Relaxed structures from a DFT study of AlSb (F-43m) with Se on 3.12% of the Sb sites (5.4×10²⁰ cm⁻³); periodic array of neutral dopants, at the undoped r2SCAN+rVV10 lattice

They can include metastable forms, forms that only their symmetry keeps from distorting, and reference structures, such as a clean host or a free molecule. Many lattices were held, and may come from another functional.

A doped cell (32 Al, 31 Sb and 1 Se atoms), relaxed in r2SCAN on the undoped crystal's lattice:
64
Lattice="12.3163 0 0 0 12.3163 0 0 0 12.3163" pbc="T T T"
Al 3.083 3.081 0.003
Al 9.251 3.066 0.001
Al 0.003 6.152 0.003
Al 6.152 6.165 0.001
Al 9.236 9.235 0.002
Al 6.165 12.314 0.002
Sb 1.548 1.515 1.519
Sb 7.704 1.536 1.54
Sb 4.621 4.618 1.542
Sb 10.781 4.613 1.541
Sb 1.539 7.717 1.519
Sb 7.699 7.696 1.541
Sb 4.6 10.779 1.519
Sb 10.803 10.768 1.519
Al 0.005 3.066 3.071
Al 6.163 3.076 3.082
Al 3.083 6.166 3.072
Al 9.241 6.155 3.081
Al 0.004 9.233 3.084
Al 6.152 9.236 3.071
Al 3.084 12.314 3.085
Al 9.251 12.313 3.07
Sb 4.621 1.537 4.623
Sb 10.779 1.537 4.617
Sb 1.543 4.615 4.621
Sb 7.701 4.617 4.62
Sb 4.622 7.696 4.619
Sb 10.781 7.696 4.623
Sb 1.543 10.775 4.62
Sb 7.702 10.775 4.621
Al 0.001 -0.001 6.154
Al 3.082 3.066 6.171
Al 9.238 3.078 6.158
Al 0.005 6.166 6.17
Al 6.163 6.155 6.161
Al 3.083 9.235 6.156
Al 9.251 9.235 6.171
Al 6.151 12.312 6.17
Sb 1.535 1.515 7.721
Sb 7.697 1.537 7.699
Sb 4.622 4.613 7.701
Sb 10.78 4.619 7.699
Sb 1.549 7.718 7.722
Sb 7.703 7.696 7.701
Sb 4.6 10.769 7.722
Sb 10.801 10.781 7.72
Al 9.235 -0.001 9.237
Al 0.002 3.083 9.238
Al 6.151 3.066 9.24
Al 3.084 6.152 9.239
Al 9.251 6.166 9.239
Al 6.165 9.234 9.239
Al 0.034 9.268 9.271
Al 3.049 12.282 9.272
Sb 4.6 1.515 10.785
Sb 10.801 1.516 10.771
Sb 1.543 4.617 10.779
Sb 7.702 4.616 10.778
Sb 4.599 7.718 10.774
Sb 10.802 7.717 10.785
Se 1.541 10.777 10.777
Sb 7.701 10.775 10.778
Al 3.047 9.271 12.283
Al 0.035 12.282 12.284
